Calculated properties

Within r²SCAN, tetragonal Cs2TlMnF6 (No. 139) (remark: the magnetic order is undecided) is found to have a maximum local magnetic moment of 3.27 μ_B, a spontaneous magnetization of 0.24 T and an energy of the lowest non-ferromagnetic order relative to the ferromagnetic state of 0.0 meV per magnetic atom. Within r2SCAN+D4, PtTeCl (P21/c) is found to have a maximum local magnetic moment of 0.51 μ_B, a spontaneous magnetization of 0.00 T and an energy of the lowest non-ferromagnetic order relative to the ferromagnetic state of -5 meV per magnetic atom. In the lab, Fe2CuAl (F-43m) shows a saturation moment per atom of 0.825 μB (polycrystal, 5 K, SQUID magnetometry at 5 T). Within r²SCAN, cubic Fe2CuAl (No. 216) is found to have a maximum local magnetic moment of 2.81 μ_B, a spontaneous magnetization of 1.20 T, a magnitude of the spin polarization at the Fermi level of 31 % and an energy of the lowest non-ferromagnetic order relative to the ferromagnetic state of 51 meV per magnetic atom. CoReO4Br (R3m) was studied in r²SCAN (remark: the magnetic order is undecided), where its maximum local magnetic moment equals 2.42 μ_B, its spontaneous magnetization equals 0.00 T and its energy of the lowest non-ferromagnetic order relative to the ferromagnetic state equals 0.0 meV per magnetic atom.